DFT results

formula, space group, case, method, remark, result, measured
NiAu₂In₄, R3̄m, same cell size and shape as PdAu₂In₄, DFT (PBEsol), -, theoretical band gap 0.00 eV, -
Mg₃ZnGe₈, R3̄m, -, r2SCAN meta-GGA, -, electronic density of states near the Fermi level (within about 0.4 eV) 0.203 states/eV per atom, -
NiSe₂, P3̄m1, +1.2% equibiaxial strain in (0001), vdW-DF-cx, without LO-TO splitting, highest optical phonon frequency at Γ 259 cm⁻¹, -
Rb₂Sc₂F₄Br₃Cl, I4mm, -1.5% equibiaxial strain in (001), DFT (PBEsol), -, static dielectric constant κ 7.7, -
InGa₃AlN₅, Imm2, -, DFT (PBEsol), doubtful, static dielectric constant κ 11.0, -
Ga₅AlP₄As₂, P3m1, -, DFT (PBEsol), -, formation energy from the elements -0.24 eV/atom, -
Be₄Se₃O, P4̄3m, -, AM05, -, average volume per atom 14.0 Å³ per atom, -
Ba2SeTe, R-3m, -, r2SCAN meta-GGA, -, bulk modulus B 35 GPa, -
In₃Al₂As₅, I4̄m2, -, r²SCAN+D3(BJ)-ATM, -, average volume per atom 25.8 Å³ per atom, -
Ba₂CaZn₃O₃S₃, R3, -, DFT (PBEsol), -, mean electronic dielectric constant ε∞ 5.175; long-wavelength index of refraction (isotropic average) 2.275; refractive index difference ne − no -0.246, -
CaTi₂O₅, Pmmn, -, DFT (PBEsol), -, cell parameter a 3.585 Å; unit-cell edge length b 11.58 Å; lattice parameter c 4.895 Å; ρ 3.527 g/cm³; mean NN distance 1.874 Å, -
Al₄NPAs₂, P4̄2m, -, DFT-LDA, -, average volume per atom 17.9 Å³ per atom, -
BeCdSSe, R3m, -, r2SCAN meta-GGA, without LO-TO splitting, highest optical phonon frequency at Γ 524 cm⁻¹, -
Ga₂Al₄P₃Bi₃, P4̄m2, -, HSE06 hybrid DFT, -, "theoretical direct gap Eg,dir 0.559 eV", -
CdSe, Fm-3m, "+2% biaxial strain in the (001) plane, other dimensions held", HSE06 hybrid DFT, without LO-TO splitting, highest optical phonon frequency at Γ 85 cm⁻¹, "unstrained CdSe (wurtzite, P63mc): zone-centre TO phonon 174 cm⁻¹ (E1, Raman)"
NaIn₃P₂Te₂, P4̄m2, -, PBEsol+D3(BJ), without LO-TO splitting, highest optical phonon frequency at Γ 319 cm⁻¹, -
InSiCN, P3m1, -, DD-RSH-CAM, -, theoretical band gap 2.74 eV, -
Ruddlesden-Popper Ba₂SnO₄, I4/mmm, "+1% [001] uniaxial strain, lateral dimensions fixed", HSE06 hybrid DFT, -, "theoretical direct gap Eg,dir 4.684 eV; strain energy Es 0.798 meV per atom; stress along the uniaxial loading direction (positive for tension) 1.770 GPa", -
ZnInAlTe₄, I4̄, -, DFT (PBEsol), -, directional harmonic mean hole mass ⟨1/mh*⟩⁻¹ 0.222 m_0; Voigt–Reuss–Hill shear modulus 17.98 GPa; VRH Young's modulus 45.13 GPa; C11 46.18 GPa; C12 20.00 GPa, -
BaSrMgAs2, Cmc21, at 2 GPa, r2SCAN meta-GGA, -, average volume per atom 29.2 Å³ per atom, -
CoPdSn2, P-3m1, -, PET-OMat-S (machine-learned potential), without LO-TO splitting, highest optical phonon frequency at Γ 218 cm⁻¹, -
Ti₂Cr₂CN, Imma, -, SCAN+rVV10, -, formation energy from the elements -0.94 eV/atom, -
Mn₂Ge, P6₃/mmc, +1% equibiaxial strain in (0001), SevenNet-0 (machine-learned potential), -, average volume per atom 13.0 Å³ per atom, -
MgZrZn2, Fm-3m, -, r2SCAN meta-GGA, -, ρ 5.859 g/cm³; mean NN distance 2.830 Å; cell parameter a 6.536 Å; mean Mg-site bond distance (CN = 8) 2.830 Å, -
Na₃Tl₂InO₆, C2/m, -, DFT (PBEsol), -, average volume per atom 13.1 Å³ per atom, -
MoWGe₄, Cmmm, under 9 GPa, HSE06 hybrid DFT, -, electronic density of states near the Fermi level (within about 0.2 eV) 0.073 states/eV per atom, -
Pt₇Cu, Fm3̄m, -, GFN1-xTB (tight binding), without LO-TO splitting, highest optical phonon frequency at Γ 165 cm⁻¹, -
Hf₂ThO₃I₆, Cm, -, MACE-MPA-0+D3(BJ) (machine-learned potential), -, formation energy from the elements -2.19 eV/atom, -
Sc2Te, P63mc, -, r²SCAN+D3(BJ)-ATM, -, average volume per atom 26.0 Å³ per atom, -
2H-WSe₂, -, -, rev-vdW-DF2, -, average volume per atom 20.6 Å³ per atom, volume 20.15 Å³/atom (diffraction)
HfTiZn₄Al₂, P6̄m2, -, r²SCAN+SOC, -, average volume per atom 16.0 Å³ per atom, -
Ba₂MnO₃, Immm, same cell size and shape as Sr₂MnO₃, rMS-RPBEl, -, total magnetic moment per atom 0.53 Bohr magnetons per atom, -